Simulation summary

| Formula | Symmetry | System | observed | Method | Remark | ω_max(Γ) [cm-1] |
|---|---|---|---|---|---|---|
| MgPt2Al | I4/mmm | - | - | PET-OMat-S (machine-learned potential) | without LO-TO splitting | 333 |
| cubic AlAs | - | uniaxial strain ∥ [110]: +3%, transverse dimensions constant | unstrained AlAs (zinc blende, F-43m): highest zone-centre phonon = 363 cm⁻¹ (Raman) | GGA-PBEsol | without LO-TO splitting | 345 |
| ScAlCO | R-3m | - | - | MACE-MPA-0 (machine-learned potential) | without LO-TO splitting | 641 |
| K2 Na1 O4 Sb1 | #82 | - | - | GGA-PBEsol | without LO-TO splitting | 710 |
| rubidium gallium fluoride (Rb2GaF5) | #123 | - | - | PET-MAD-S 1.6 (machine-learned potential) | without LO-TO splitting | 516 |
| Ga1 K1 S1 Se1 | #160 | - | - | rVV10 | without LO-TO splitting | 291 |
| ZnSiSe3 | R-3 | - | - | HSE | without LO-TO splitting | 429 |
| TiNb2Al9 | Fmmm | - | - | PET-OMat-S (machine-learned potential) | without LO-TO splitting | 374 |